Calculated properties

ZrSHCl (R3m), +2.4% uniaxial deformation along [1-100]
functional: HSE06+D3(BJ)
computed smallest direct gap: 3.032 eV
strain energy: 4.933 meV per atom
tension-positive uniaxial stress: 4.029 GPa

LaLuAg2Cu2Zn6 (Imm2), +1.6% biaxial strain in the (010) plane, other dimensions held
functional: HSE06
average DOS within approximately ±0.4 eV of the Fermi level: 0.415 states/eV per atom
strain energy: 5.027 meV per atom
average in-plane stress (σ<sub>xx</sub> + σ<sub>yy</sub>)/2 (tensile > 0): 2.660 GPa

V<sub>2</sub>ZrC (P6<sub>3</sub>/mmc)
functional: HSE12s+SOC
mean atomic volume: 13.4 Å³/atom

CdScTlF<sub>6</sub> (P312)
functional: r2SCAN
mean atomic volume: 18.4 Å³/atom

CuC4N2H4Cl2 (C2/m)
functional: vdW-DF
mean atomic volume: 12.7 Å³/atom
experiment: volume = 11.66 Å³/atom (293 K, diffraction)

Na2CaPbBr6 (R3)
functional: PBEsol
lowest ω<sub>opt</sub>(Γ) (< 0 if imaginary): 42.36 1/cm
average high-frequency dielectric constant: 3.619
n<sub>∞</sub> (orientational average): 1.902
optical birefringence (extraordinary minus ordinary): 0.001

alpha-trisilicon tetranitride (P31c), +1.5% isotropic strain within the (11-20) plane
functional: r2SCAN
unit cell dimension a: 7.822 Å
cell length c: 5.704 Å
ρ: 3.122 g/cm^3
average nearest-neighbour interatomic distance: 1.737 Å
minimum first-shell coordination distance d<sub>min</sub> of N: 1.732 Å
longest N–neighbour distance in the first coordination sphere: 1.765 Å
experiment: unstrained Si3N4 (α, P31c): a = 7.748, c = 5.618 Å (298 K), density = 3.2 g/cm³ (ceramic, hot pressed)

RbNaIn2Br4 (P2/m)
functional: HSE06
remark: doubtful
m<sub>h</sub>* (harmonic average over directions): 1.415 m_e

eta-Sn<sub>4</sub>Au (Ccce), -3% uniaxial deformation along [100]
functional: r2SCAN
average DOS within approximately ±0.2 eV of the Fermi level: 0.397 states/eV per atom
tension-positive uniaxial stress: -2.583 GPa

Ti2RhPtGa2 (P-6m2), +2.4% biaxial strain in the (0001) plane, other dimensions held
functional: HSE06
average DOS within approximately ±0.2 eV of the Fermi level: 0.352 states/eV per atom
strain energy: 22.68 meV per atom
average in-plane stress (σ<sub>xx</sub> + σ<sub>yy</sub>)/2 (tensile > 0): 9.767 GPa

CuCo<sub>3</sub>Ti<sub>2</sub> (R-3m)
functional: PBEsol
enthalpy of formation: -0.23 eV per atom

MoNbZrP<sub>3</sub> (R3), with the lattice vectors of TaNbMoP<sub>3</sub>
functional: r2SCAN
average DOS within approximately ±0.2 eV of the Fermi level: 0.159 states/eV per atom

YMg<sub>2</sub> (Fd-3m)
functional: SevenNet-l3i5 (machine-learned potential)
lowest ω<sub>opt</sub>(Γ) (< 0 if imaginary): 83.36 1/cm

barium metatitanate (R-3)
functional: PBEsol
mean atomic volume: 14.0 Å³/atom
experiment: BaTiO3 (R3m): volume = 12.83 Å³/atom (diffraction)

Ba2SnPbO6 (C2/m)
functional: MACE-MPA-0 (machine-learned potential)
remark: doubtful: the cell and its end members may not have kept one structure
enthalpy of mixing ΔH<sub>mix</sub> from the Imma end members BaPbO<sub>3</sub> and BaSnO<sub>3</sub>: 8.321 meV per atom

In3GaSe4 (R3m), -1.6% uniaxial strain along [11-20]
functional: MACE-MPA-0+D3(BJ) (machine-learned potential)
strain energy: 1.418 meV per atom
tension-positive uniaxial stress: -0.998 GPa